formula; symmetry; case; functional; remark; result; experiment
La₃Bi₅O₈Te₄; Cm, no. 8; -; HSE06; -; calculated band-gap energy 1.33 eV; -
KLaO2; R-3m; -; DD-r2SCANH with spin-orbit coupling; -; difference between the lowest direct and fundamental band gaps (E_dir − Eg) in DD-r2SCANH 0.00 eV; -
(C₄N₂Cl₄)(Cl₂)₂; P1̄, no. 2; -; r2SCAN+D4; -; net magnetic moment μ 0.00 μB per atom; -
AlZrTe; P-3m1; -; r2SCAN+rVV10; -; enthalpy of formation -0.63 eV atom⁻¹; -
Ba₃MoO₆; P2₁/c, no. 14; compare: mixture; GGA-PBE; -; band-gap energy calculated with the Perdew–Burke–Ernzerhof functional 2.19 eV; -
Li4SnS4; C2/c; -; r²SCAN; -; cell volume per atom 19.2 Å^3/atom; -
NaSbS2; Fdd2; -; HSE06; -; calculated min. direct gap 1.69 eV; NaSbS2 (alloy, Fm-3m): smallest direct gap 2.0 eV (film, optical absorption)
manganese selenate (MnSeO₄); I4̄, no. 82; -; r2SCAN+U; -; "largest local moment 4.10 μB; magnetization 0.00 T; lowest energy among non-FM spin configurations, referenced to FM -2.6 meV per magnetic atom"; MnSeO4 (β, ZnSO4 type, Pnma): ordered moment 4.95 μB (for Mn, 5 K, neutron diffraction)
bromine chloride (BrCl); Cmcm, no. 63; -; optB86b-vdW; -; cell volume per atom 28.4 Å^3/atom; -
NaYRh4B4; F222; -; r²SCAN; -; cell volume per atom 14.1 Å^3/atom; -
Ti₅Nb₇Sn₄; P2, no. 3; -; GGA-PBE; -; "shear modulus G 22 GPa; Young's modulus of elasticity 63 GPa"; -
LaTeI; Pmmn; -; r2SCAN+D4; -; cell volume per atom 43.9 Å^3/atom; -
NbMnCo; Cmcm, no. 63; -; r²SCAN; the magnetic order is undecided; net magnetic moment μ 0.25 μB per atom; -
Rb2NiMnCl6; P4/mmm; element: Ni; PBEsol+U+V (U and V by linear response); -; energy gap at the PBEsol+U+V level 2.73 eV; -
Be₄AlC₂N; P3m1, no. 156; -; AFQMC on cohesion (with the RPA's size correction); -; "AFQMC atomization energy per atom 5.26 eV atom⁻¹; proportion of the cohesion energy arising from correlation effects 29 %"; -
Ni3Sb4O6F6; I-43m; -; GGA-PBE; -; net magnetic moment μ 0.00 μB per atom; -